## B2 RhIn, -2% biaxial strain in the (001) plane
r²SCAN results
cell volume per atom: 16.4 Å3/atom
measured: unstrained RhIn (Pm-3m): volume = 16.32 Å³/atom (diffraction)

## LaAuMn₂ (R3m)
BLYP results
remark: not the ground state
electronic DOS in a window of about ±0.2 eV centered on the Fermi energy: 1.067 states/eV per atom
average vF: 1.957 10⁵ m/s
spin polarization near the Fermi level: -55.03 %
largest single-site spin moment (m_max): 3.867 μB

## MgLa₂TiO₆ (C2/m), +1.2% uniaxial strain along [001]
CHGNet 0.3.0+D3(BJ) (machine-learned potential) results
energy relative to the unstrained structure: 1.029 meV atom⁻¹
uniaxial normal stress (compression negative): 2.309 GPa

## Y₃C (R-3c), on the lattice of Y3O
GGA-PBEsol results
calculated Eg: 0.00 eV

## AuAgCl₆ (P312), +3.38% shear strain between [0001] and [1-100]
GGA-PBEsol results
remark: doubtful: the gap is so narrow that the bands may be crossed or inverted
calculated Eg: 0.06 eV

## CaLaCu₂As₂ (P-3m1), on the lattice of CaLaPd2As2
r2SCAN+rVV10 results
electronic DOS in a window of about ±0.2 eV centered on the Fermi energy: 0.311 states/eV per atom

## MgCdZn₂O₄ (I-4m2)
MACE-MPA-0 (machine-learned potential) results
ΔHf: -1.65 eV atom⁻¹

## HfSnO₄ (P2/c)
HSE06 results
calculated Eg: 5.22 eV

## Rb₂Na₂ThO₄ (C2/m)
GGA-PBEsol results
Voigt–Reuss–Hill shear modulus: 22.23 GPa
Hill-averaged Young's modulus: 56.63 GPa
Hill-averaged Poisson ratio: 0.274
isotropic aggregate VP: 3.817 km/s
transverse sound velocity vt of the polycrystalline aggregate: 2.131 km/s

## tetragonal barium tungstate
GGA-PBEsol results
static relative permittivity: 9.4
measured: static permittivity = 8.4 (powder, microwave permittivity measurement)

## barium metavanadate (C222)
HSE06 results
cell volume per atom: 15.9 Å3/atom

## SbNTe (P2₁/c), +3% biaxial strain in the (001) plane, other dimensions held
rVV10 results
energy relative to the unstrained structure: 2.424 meV atom⁻¹
average of the two in-plane principal stresses (tension taken as positive): 0.368 GPa